Compound	Space group	Case	Method	Remark	Result	expt.
C12H12Br4CuN2	P-1	at 8 GPa	HSE06+D3(BJ)	doubtful: the cell isn't fully relaxed	volume 9.4 Å³/atom	C12H12Br4CuN2 (P-1) at ambient pressure: volume = 12.62 Å³/atom (120 K, diffraction)
In4Ga2AlAs7	C2	-	vdW-DF3-opt1	-	volume 26.0 Å³/atom	-
Ag2CdSiTe4	Aem2	-	PET-OMat-S (machine-learned potential)	-	formation energy -0.13 eV/atom	-
FeNiF6	R-3	at 8 GPa	r2SCAN meta-GGA	-	lattice constant a 4.633 Å; lattice constant c 13.08 Å; density 4.681 g/cm³; mean distance to the nearest neighbour 1.873 Å; shortest distance from Ni to its first shell of neighbours 1.875 Å; longest distance from Ni to its first shell of neighbours 1.875 Å	-
SnTi2Te3Se3	P3m1	-	rev-vdW-DF2	-	formation energy -0.66 eV/atom	-
Y2NiAl4Ge2	I4/mmm	-1.2% biaxial strain in the (110) plane	DFT (PBEsol)	-	volume 17.7 Å³/atom	-
Sr3Sc4O9	R3	-	DD-r²SCANH	-	calculated band gap 5.97 eV	-
Li10Zn4O9	P42/nmc	+1% biaxial strain in the (001) plane	DD-RSH-CAM	-	calculated band gap 6.09 eV	-
In2PBi	I-42d	-	r2SCAN meta-GGA	-	calculated band gap 0.00 eV	-
BaSrAl4S8	C222	-	PBEsol+D3(BJ)	doubtful: it includes the strain energy of another functional's geometry	formation energy -1.57 eV/atom	-
LaY2O4I	P4/mmm	-	HSE06 hybrid DFT	-	calculated smallest direct gap 3.287 eV	-
Cs2MgSnSe4	I-42m	-	DFT (PBEsol)	-	formation energy -0.98 eV/atom	-
HfSn4S8Se2	C2/m	-	PET-OMat-S+D3(BJ) (machine-learned potential)	without LO-TO splitting	highest zone-center phonon 325 cm-1	-
Cs2SnCl2At2	I4/mmm	at 1 GPa	r2SCAN meta-GGA	-	hole mass (harmonic mean over directions) 0.274 m_e	-
Ca2BiInS5	Cmc21	at 6 GPa	DFT (PBEsol)	-	hole mass (harmonic mean over directions) 0.696 m_e	-
carbon dioxide	P42/mnm	at 6 GPa	r²SCAN+rVV10	-	lowest optical phonon at the zone centre (negative if imaginary) 162.7 cm⁻¹	-
Mn2AlZn	P4/mmm	-	SevenNet-0 (machine-learned potential)	-	elastic constant C44 77.79 GPa; Poisson's ratio (Hill average) 0.371; longitudinal speed of sound in a polycrystal 4.614 km/s; transverse speed of sound in a polycrystal 2.090 km/s; elastic Debye temperature 294.6 K	-
delafossite LuAgO2	R-3m	-	r2SCAN meta-GGA	-	volume 15.7 Å³/atom	-
C6H4BrNO	P21	at 3 GPa	DD-RSH-CAM	-	calculated smallest direct gap 3.760 eV	-
Hg3Zn5S6Se2	P3m1	+1.6% biaxial strain in the (0001) plane	DFT (PBEsol)	-	volume 22.6 Å³/atom	-
NbAu	P4/mmm	-	DFT (PBEsol)	-	elastic constant C13 188.3 GPa; elastic constant C33 270.6 GPa; elastic constant C44 124.3 GPa; Poisson's ratio (Hill average) 0.349; longitudinal speed of sound in a polycrystal 4.511 km/s; transverse speed of sound in a polycrystal 2.175 km/s	-
MgZn2-type PuOs2	-	-	DFT (PBEsol)	-	formation energy -0.18 eV/atom	-
Mn2HgC	R-3m	-	DFT (PBEsol)	-	density of states within about 0.2 eV of the Fermi level 0.381 states/eV per atom; mean Fermi velocity 3.102 10⁵ m/s; spin polarisation near the Fermi level -20.33 %; largest spin moment on one atom 2.187 μB	-
HfAuF6	R-3	-	DFT (PBEsol)	doubtful: it relaxed to a cell whose proportions differ from the given one's by over 8%	volume 17.0 Å³/atom	-
V2SSe3	Pmn21	on the lattice of Sn2SSe3	HSE06 hybrid DFT	-	magnetic moment 0.33 μB/atom	-
Co2Pt3	C2/m	-	r2SCAN meta-GGA	-	magnetic moment 1.02 μB/atom	-
L10 FePd	P4/mmm	-	DFT (PBEsol)	-	magnetic moment 1.61 μB/atom	Fe0.5Pd0.5 (alloy, Fm-3m): saturation moment per atom = 1.604 μB
BaLaFeO4	I4mm	-	SCAN	-	magnetic moment 0.68 μB/atom	-
Cd2MgZn3S6	Pm	-	DFT (PBEsol)	-	formation energy -0.82 eV/atom	-
FeCo4Pd2Pt3	Pmm2	at 15 GPa	r2SCAN meta-GGA	-	density of states within about 0.2 eV of the Fermi level 0.689 states/eV per atom; spin polarisation near the Fermi level -55.43 %; largest spin moment on one atom 3.148 μB	-
LiMnAu4Zn2	P4/mmm	-	r2SCAN meta-GGA	not the ground state	density 13.03 g/cm³; mean distance to the nearest neighbour 2.720 Å; lattice constant a 4.495 Å; lattice constant c 6.185 Å; mean distance from the Li site to its 8 nearest neighbours 2.712 Å	-
MgWCo4Ga2	P4/mmm	-	DFT (PBEsol)	-	volume 12.3 Å³/atom	-